formula	space group	case	method	remark	result	experiment
Ga2NAs	R3m	-	PBEsol	-	density of electronic states g(E) within roughly 0.4 eV on either side of the Fermi level 0.137 states/eV per atom	-
MgZn5O6	P3m1	N_O center (site 5 of 6), 16.7% N	PBEsol+D3	doubtful	total spin moment m_s of the cell 0.177 Bohr magnetons; maximum spin magnetic moment on a single atom 0.051 Bohr magnetons	-
ZrTiSi2O8	Pm	N substituting for O (site 5 of 6), 12.5% N	PBEsol	-	lattice parameter along the a axis 5.357 Å; unit-cell edge length b 5.793 Å; cell length c 7.670 Å; mean distance between the dopant and its 2 nearest neighbours 1.706 Å; ΔV_atom/V_atom 5.286 %	-
anatase-type zirconium(IV) oxide(001)	-	13.3 Å film	SCAN	-	calculated smallest direct gap 3.780 eV	bulk ZrO2 (monoclinic, P21/c): smallest direct gap = 5.3 eV (electron energy loss spectroscopy)
Li2ScAg2	C2/m	-	PBE	-	density of electronic states g(E) within roughly 0.4 eV on either side of the Fermi level 0.458 states/eV per atom	-
Al4Sb3As	P-43m	O_i[0] center, 32-atom cell	PBEsol	-	maximum atomic displacement in the host lattice 0.559 Å	-
copper	-	slab model of the (001) surface, about 7 Å thick, with Al for the outermost Cu	PBE	-	density of electronic states g(E) within roughly 0.2 eV on either side of the Fermi level 0.484 states/eV per atom	-
BaSrZrTiO6	F-43m	-	r2SCAN	-	calculated electronic band gap 2.86 eV	-
WSSe	R3m	2D sheet, 3 layers	PBE+D3(BJ)	-	average electron effective mass 0.65 m0	-
copper indium ditelluride(010)	C2/m	6.2 Å film	PET-OMAD-S (machine-learned potential)	-	surface energy γ 0.45 J m-2	-
ZrCuSiAs	P4/nmm	v_As[0] center, 32-atom cell, from the pure elements	LDA	doubtful: it includes the strain energy of another functional's geometry	energy of formation 2.95 eV	-
γ-Nb4N3	I4/mmm	S_N center (site 1 of 2), 1 in 15	MACE-MPA-0 (machine-learned potential)	-	energy of substitution 2.24 eV	-